| Crystal | Symmetry | Case | observed | Functional | Remark | Result |
|---|---|---|---|---|---|---|
| MgZnSSe | Pmm2 | - | - | LAK | - | calculated electronic band gap 3.00 eV |
| AlZn3 | R-3m | -3% biaxial strain in the (0001) plane | - | PET-OMat-S (machine-learned potential) | - | atomic volume 15.5 Å^3/atom |
| La3AuGa2 | P4/mmm | -2.25% biaxial strain in the (001) plane, other dimensions held | - | WC | - | mean density of states in a window of roughly ±0.2 eV centred on EF 0.981 states/eV per atom |
| Ga2Se2Te | I41md | +1% uniaxial strain along [001], other dimensions held | - | B3PW91 | - | calculated direct gap Eg,dir 2.907 eV |
| Si4C3Ge | #25 | +2% biaxial strain parallel to (001) | - | r²SCAN | without LO-TO splitting | maximum zone-center phonon frequency (no LO-TO splitting) 775 cm-1 |
| La3P2Se | C2/m | - | - | r²SCAN | - | lattice parameter along the a axis 7.434 Å; unit cell dimension b 4.291 Å; length of lattice vector c 10.58 Å; mass per unit volume 5.486 g/cm^3; average nearest-neighbor distance ⟨dNN⟩ 2.996 Å; mean interatomic distance between selenium and its 6 nearest neighbouring atoms 3.135 Å |
| GaAl3P3As | #25 | - | - | r²SCAN+D4 | - | minimum optical phonon frequency ω_min at the Γ point (imaginary modes negative) 90.57 cm-1; average high-frequency dielectric constant 8.019; zero-frequency electronic refractive index (directional average) 2.832 |
| SrCaPt3Zn | #160 | under 15 GPa | - | HSE | - | calculated electronic band gap 0.00 eV |
| CrIrSe | Cmcm | - | - | DFT-LDA | - | mean density of states in a window of roughly ±0.2 eV centred on EF 0.438 states/eV per atom |
| AlSiCN | #156 | -3% biaxial strain parallel to (11-20) | - | HSE12s | - | calculated direct gap Eg,dir 5.716 eV |
| KN3 | #166 | - | - | DFT-LDA | - | elastic stiffness c44 -0.81 GPa |
| BaSiF6 | #166 | uniaxial strain ε = +2% along [0001] | - | r²SCAN | without LO-TO splitting | maximum zone-center phonon frequency (no LO-TO splitting) 712 cm-1 |
| Hf2ZrTi3N6 | #12 | under 3 GPa | - | r²SCAN | - | mean density of states in a window of roughly ±0.4 eV centred on EF 0.380 states/eV per atom |
| In6P4SbAs | #8 | +1.5% biaxial strain parallel to (010) | - | SevenNet-0 (machine-learned potential) | - | energy relative to the unstrained structure 3.135 meV/atom; avg. in-plane stress (+ = tension) 1.167 GPa |
| SrRu2SiGe | #107 | - | - | r²SCAN | - | atomic volume 18.8 Å^3/atom |
| V3Cu | Cmmm | at 20 GPa | - | GGA-PBEsol | - | minimum optical phonon frequency ω_min at the Γ point (imaginary modes negative) 109.1 cm-1 |
| HfNbCN | #160 | - | - | GGA-PBEsol | - | ρ(300 K) 24.2 uOhm cm |
| K2CaGeO4 | #82 | - | - | HSE | - | calculated direct gap Eg,dir 5.124 eV |
| Ga3AsN2 | Cmc21 | - | - | SOGGA | - | atomic volume 14.2 Å^3/atom |
| K2H2Te | C2/c | - | - | HSE | - | calculated direct gap Eg,dir 4.122 eV |
| In4N3Sb | #25 | - | - | GGA-PBEsol | - | E_form 0.17 eV per atom |
| BaLaCuO4 | #107 | +2% biaxial strain parallel to (001) | - | r²SCAN | - | atomic volume 14.2 Å^3/atom |
| Cd4Hg2Se2TeS3 | #5 | - | - | HSE | - | calculated electronic band gap 1.08 eV |
| O1-NiO2 | - | - | - | LDA+U | - | atomic volume 9.1 Å^3/atom |
| Ta3TiCN3 | #99 | - | - | PET-OMAD-S (machine-learned potential) | - | minimum optical phonon frequency ω_min at the Γ point (imaginary modes negative) 87.53 cm-1 |
| Sc6InBi2S3 | C2/m | - | - | HSE | - | atomic volume 21.3 Å^3/atom |
| MgAgZn | #187 | - | - | HSE | - | E_form -0.13 eV per atom |
| Mn6N | #162 | -0.8% biaxial strain parallel to (0001) | - | r²SCAN | - | mean density of states in a window of roughly ±0.2 eV centred on EF 1.008 states/eV per atom; energy relative to the unstrained structure 2.124 meV/atom; avg. in-plane stress (+ = tension) -4.401 GPa |
| Pt3Au2 | #166 | - | - | GGA-PBEsol | - | incompressibility 239 GPa |
| KTaO3 | #221 | - | volume 12.69 Å³/atom (298 K, diffraction) | HSE | - | atomic volume 12.7 Å^3/atom |
| Ru2CuAl3 | #38 | - | - | HSE | - | E_form -0.46 eV per atom |
| MgHgC4N4S4 | #82 | - | - | HSE | - | calculated direct gap Eg,dir 3.884 eV; direction-averaged hole mass mh (harmonic mean) 3.078 m0 |